DFT results

Within r²SCAN, AgSe3 (P4/mmm, #123) is found to have a volume per atom of 23 Å³/atom.
Within LDA, graphite (C) (P6_3/mmc, #194) (+2% isotropic strain within the (0001) plane) is found to have a volume per atom of 9 Å³/atom. Measurements on unstrained C (P63/mmc) find a volume of 8.82 Å³/atom (diffraction).